zircon-type bismuth vanadate, Ga$_{V}$, substitution level 1/6 / AM05 / calculated width of the largest electronic gap close to E$_{F}$: 2.241 eV / calculated ε(lowest unoccupied) − ε(highest occupied): 0.000 eV
KBOC (R3m, No. 160) / DFT-HSE06 / calculated width of the largest electronic gap close to E$_{F}$: 6.927 eV / calculated ε(lowest unoccupied) − ε(highest occupied): 6.927 eV
rhombohedral Sb2Te3 (R-3m) / M08-SO / calculated width of the largest electronic gap close to E$_{F}$: 2.040 eV / calculated ε(lowest unoccupied) − ε(highest occupied): 2.040 eV; vs expt.: band gap = 0.3 eV (tetradymite, 298 K)
O8 P2 Sr1 V1 (C2/m, No. 12) / HISS (remark: doubtful) / calculated width of the largest electronic gap close to E$_{F}$: 4.001 eV
AgC4N3 (Ima2), Cl substituting for Ag, 1 in 4 / rVV10 / calculated width of the largest electronic gap close to E$_{F}$: 1.527 eV / calculated ε(lowest unoccupied) − ε(highest occupied): 1.527 eV
Cd2 S2 Te3 Zn3 (Cm, No. 8), In$_{Cd}$ (next to 4 Te), substitution level 1/6 / HSE12s / calculated width of the largest electronic gap close to E$_{F}$: 0.975 eV / calculated ε(lowest unoccupied) − ε(highest occupied): 0.000 eV
silver gold sulfide (AgAuS) (P2$_{1}$/m, No. 11), P$_{S}$, substitution level 1/12 / HSE06+D3(BJ) / calculated width of the largest electronic gap close to E$_{F}$: 0.367 eV / calculated ε(lowest unoccupied) − ε(highest occupied): 0.000 eV
barium hafnium titanium oxide (Ba$_{3}$HfTi$_{2}$O$_{9}$) (Amm2, No. 38), N$_{O}$ (next to 2 Ti), dopant: N, 11.1% / WC (remark: doubtful) / calculated width of the largest electronic gap close to E$_{F}$: 1.289 eV
strontium hexafluorogermanate (R$\bar{3}$, No. 148) / AM05 / calculated width of the largest electronic gap close to E$_{F}$: 6.448 eV / calculated ε(lowest unoccupied) − ε(highest occupied): 6.448 eV
MgZnO2 (Pm) / DFT-PBEsol / calculated width of the largest electronic gap close to E$_{F}$: 1.875 eV / calculated ε(lowest unoccupied) − ε(highest occupied): 1.875 eV; vs expt.: MgZnO2 (alloy, P63mc): band gap = 4.5 eV (film)
platinum(II) sulfide (P4$_{2}$/m, No. 84), I$_{S}$, substitution level 1/16 / DFT-HSE06 / calculated width of the largest electronic gap close to E$_{F}$: 1.067 eV / calculated ε(lowest unoccupied) − ε(highest occupied): 0.000 eV; vs expt.: undoped PtS (tetragonal, B17, P42/mmc): optical gap = 0.8 eV (polycrystal)
Cd1 I4 S8 Sb6 (P$\bar{1}$, No. 2) / MS1 / calculated width of the largest electronic gap close to E$_{F}$: 1.648 eV / calculated ε(lowest unoccupied) − ε(highest occupied): 1.648 eV
rhombohedral Al₄C₃, bismuth dopant on an aluminum site (site 1 of 2), 1 in 28 / DD-r²SCANH / calculated width of the largest electronic gap close to E$_{F}$: 1.828 eV / calculated ε(lowest unoccupied) − ε(highest occupied): 0.391 eV; vs expt.: undoped Al4C3 (R-3m): band gap = 3.0 eV (approximate value)
Cd1 S5 Se1 Zn5 (R3, No. 146), Se$_{S}^{0}$ (site 3 of 3), 48 atoms per supercell / r²SCAN+D4 / calculated width of the largest electronic gap close to E$_{F}$: 2.383 eV / calculated ε(lowest unoccupied) − ε(highest occupied): 2.383 eV
La5NO2S4 (P-1), As substituting for N, 1 in 4 / HISS / calculated width of the largest electronic gap close to E$_{F}$: 2.098 eV / calculated ε(lowest unoccupied) − ε(highest occupied): 2.098 eV
O8 Si1 Ti2 Zr1 (Cmmm, No. 65), Si$_{Zr}^{0}$, 48 atoms per supercell / r²SCAN0 / calculated width of the largest electronic gap close to E$_{F}$: 4.316 eV / calculated ε(lowest unoccupied) − ε(highest occupied): 4.316 eV
orthorhombic SiS2 (Ibam), V substituting for Si, 1 in 12 / rVV10 / calculated width of the largest electronic gap close to E$_{F}$: 0.695 eV / calculated ε(lowest unoccupied) − ε(highest occupied): 0.695 eV
C1 Cu1 N1 S1 (P6$_{3}$mc, No. 186), Zr$_{Cu}$, substitution level 1/8 / r²SCAN+D3(BJ) / calculated width of the largest electronic gap close to E$_{F}$: 0.927 eV / calculated ε(lowest unoccupied) − ε(highest occupied): 0.567 eV; vs expt.: undoped C1 Cu1 N1 S1 (P63mc): band gap = 3.6 eV
La2GeMoO8 (I-4) / DFT-HSE06 / calculated width of the largest electronic gap close to E$_{F}$: 3.919 eV / calculated ε(lowest unoccupied) − ε(highest occupied): 3.919 eV
α-tungsten trioxide (P4/ncc, No. 130), Pd$_{W}$, substitution level 1/8 / vdW-DF-C09 / calculated width of the largest electronic gap close to E$_{F}$: 0.457 eV / calculated ε(lowest unoccupied) − ε(highest occupied): 0.000 eV; vs expt.: undoped WO3 (P21/c): band gap = 2.8 eV (approximate)
Al1 As1 Ga4 Sb4 (Cm, No. 8), V$_{Ga}^{0}$ (site 2 of 4), 30 atoms per supercell / DFT-HSE06 / calculated width of the largest electronic gap close to E$_{F}$: 0.660 eV / calculated ε(lowest unoccupied) − ε(highest occupied): 0.000 eV
Ga4 N3 P1 (Pmn2$_{1}$, No. 31) / DSH / calculated width of the largest electronic gap close to E$_{F}$: 2.692 eV / calculated ε(lowest unoccupied) − ε(highest occupied): 2.692 eV
Zr2NiS4 (Cm), neutral Zr vacancy (7-fold site), 35-atom cell / DFT-HSE06 / calculated width of the largest electronic gap close to E$_{F}$: 0.428 eV / calculated ε(lowest unoccupied) − ε(highest occupied): 0.000 eV
HfSnGe2O8 (Cmmm) / DFT-PBEsol / calculated width of the largest electronic gap close to E$_{F}$: 1.761 eV / calculated ε(lowest unoccupied) − ε(highest occupied): 1.761 eV
SeO2 (Pmc21) / DD-r²SCANH+SOC / calculated width of the largest electronic gap close to E$_{F}$: 5.707 eV / calculated ε(lowest unoccupied) − ε(highest occupied): 5.707 eV
B1 F1 N2 Sr2 (Pnma, No. 62), P$_{N}$ (6-fold site), substitution level 1/16 / r²SCANh / calculated width of the largest electronic gap close to E$_{F}$: 3.510 eV / calculated ε(lowest unoccupied) − ε(highest occupied): 3.510 eV
Cd5 Cu1 S1 Te6 Zn1 (P1, No. 1), far configuration / SCAN / calculated width of the largest electronic gap close to E$_{F}$: 0.751 eV / calculated ε(lowest unoccupied) − ε(highest occupied): 0.000 eV
chalcopyrite cadmium germanium phosphide, Na$_{Cd}$, substitution level 1/10 / DFT-PBEsol / calculated width of the largest electronic gap close to E$_{F}$: 0.856 eV / calculated ε(lowest unoccupied) − ε(highest occupied): 0.000 eV; vs expt.: undoped CdGeP2 (I-42d): band gap = 1.8 eV
Cl1 Cu1 O2 Sr2 (R$\bar{3}$m, No. 166), S$_{O}$, substitution level 1/8 / DFT-HSE06 / calculated width of the largest electronic gap close to E$_{F}$: 4.024 eV / calculated ε(lowest unoccupied) − ε(highest occupied): 4.024 eV
ordered In$_{0.5}$Ga$_{0.5}$P (R3m, No. 160), S$_{P}$ (site 6 of 8), dopant: S, 4.17% / r²SCAN+D4 / calculated width of the largest electronic gap close to E$_{F}$: 0.905 eV / calculated ε(lowest unoccupied) − ε(highest occupied): 0.000 eV; vs expt.: undoped In0.5Ga0.5P (alloy, F-43m): band gap = 1.9 eV (295 K)
orthorhombic cadmium stannate, Li$_{Sn}$, substitution level 1/4 / DFT-PBEsol / calculated width of the largest electronic gap close to E$_{F}$: 0.693 eV / calculated ε(lowest unoccupied) − ε(highest occupied): 0.000 eV
BiSb5Se6Te3 (P1) / HSE06+D3(BJ) / calculated width of the largest electronic gap close to E$_{F}$: 0.828 eV / calculated ε(lowest unoccupied) − ε(highest occupied): 0.828 eV